Computed values

At the DFT-LDA level, a (010) slab of AlGaInBSb4 in Cm, monoclinic (8.5 Å film) shows a calculated bandgap of 0.80 eV.

According to AM05, a Sn_Sb center (3-fold site) in a sheet of Sb2S3 (1 in 12) has a calculated widest gap in the density of states around EF of 0.800 eV and a calculated HOMO-LUMO energy gap ΔEHL of 0.000 eV.

At the LAK level, the (100) surface of matlockite PbFCl in P4/nmm (10.0 Å film) (remark: doubtful: it includes the strain energy of another functional's geometry) shows an E_surf of 0.43 J m-2.

According to GGA-PBE, a (111) slab of L12 Cu3Pd (8.6 Å film) has an E_surf of 1.31 J m-2.

According to DFT-LDA, the (0001) surface of rhombohedral Sb in R-3m (7.4 Å film) has an E_surf of 0.32 J m-2.

At the GGA-PBE level, Cs2CoS2 in Ibam shows a largest atomic spin magnetic moment of 2.173 μB.

According to GGA-PBE, AlIn2P2As in P3m1, trigonal has a cell parameter a of 4.153 Å, a c-axis lattice parameter of 10.21 Å, a density of 4.285 g/cm^3, a nearest-neighbor distance averaged over all atoms of 2.499 Å and a shortest nearest-neighbor distance of 2.374 Å.

At the GGA-PBEsol level, an As_P^0 center (site 5 of 5) in B6P5As in Cm, monoclinic (36-atom cell) shows a calculated widest gap in the density of states around EF of 1.026 eV and a calculated HOMO-LUMO energy gap ΔEHL of 1.026 eV.

At the GGA-PBEsol level, a (10-10) slab of MoTiN2 in P-3m1, trigonal (9.8 Å film) shows a work function φ of 4.26 eV.

According to rev-vdW-DF2, a sheet of PbSnO2 in P21/m (1 layer) has a calculated bandgap of 2.42 eV.

At the PW91 level, a Cu_i^0 center in Zn2Hg3SeTe4 in Cm, monoclinic (30-atom cell, from the pure elements) (remark: doubtful: it includes the strain energy of another functional's geometry) shows an E_f of 1.82 eV.

At the GGA-PBEsol level, the (110) surface of SnSi3 in C2/m (7.7 Å film, hydrogen-capped) shows a surface energy referenced to the bulk and molecular H2 of 0.262 J m-2.

At the GGA-PBEsol level, a (100) slab of NiCoSi2 in Pmn21, orthorhombic (4.7 Å film) shows a mean density of states in a window of roughly ±0.2 eV centred on EF of 0.567 states/eV per atom.

At the GGA-PBEsol level, a (100) slab of RhTe2 in Pnnm, orthorhombic (5.4 Å film) shows a mean density of states in a window of roughly ±0.2 eV centred on EF of 0.781 states/eV per atom.

At the LAK level, Cd2SrBa in Fm-3m, cubic shows a mean density of states in a window of roughly ±0.4 eV centred on EF of 0.813 states/eV per atom and a ΔH_mix relative to SrCd (Pm-3m) and BaCd (Pm-3m) of 5.950 meV/atom.

According to GGA-PBE, Cu3Au-type AuAg3 has a density of 12.15 g/cm^3, a nearest-neighbor distance averaged over all atoms of 2.930 Å, a cell parameter a of 4.144 Å, an average bond length from Au to its 12 closest atoms of 2.930 Å and an average bond length from Ag to its 12 closest atoms of 2.930 Å.

At the DFT-LDA level, a sheet of ScHO2 in Cmc21 (1 layer) shows an IP of 5.42 eV.

Measurements on HfC (Fm-3m) find a work function of 4.63 eV. According to vdW-DF2, a (001) slab of rocksalt HfC (11.5 Å film) has a work function φ of 4.11 eV.

According to r2SCAN meta-GGA, a (10-11) slab of ilmenite-type TiCdO3 (13.0 Å film) has an IP of 6.40 eV.

Experiment gives SnSe (orthorhombic (GeS-type, Pnma)) an ionisation energy of 4.92 eV ((100) face, XPS secondary cut-off). At the HSE06 hybrid DFT level, a sheet of α-SnSe (2 layers) shows an IP of 4.66 eV.

At the revPBE level, a (110) slab of CsCl-type FeCo (12.1 Å film) shows a work function φ of 4.39 eV.

According to GGA-PBE, HfRb2I5Cl in I4mm, tetragonal has an average volume per atom of 44.2 Å³ per atom.

According to r2SCAN meta-GGA, SiSn in Pmma, orthorhombic has a mean density of states in a window of roughly ±0.4 eV centred on EF of 0.065 states/eV per atom.

According to GGA-PBEsol, a neutral C interstitial in Be4HfTi3Si4 in P2/m (24-atom cell, from the pure elements) has an E_f of 1.55 eV.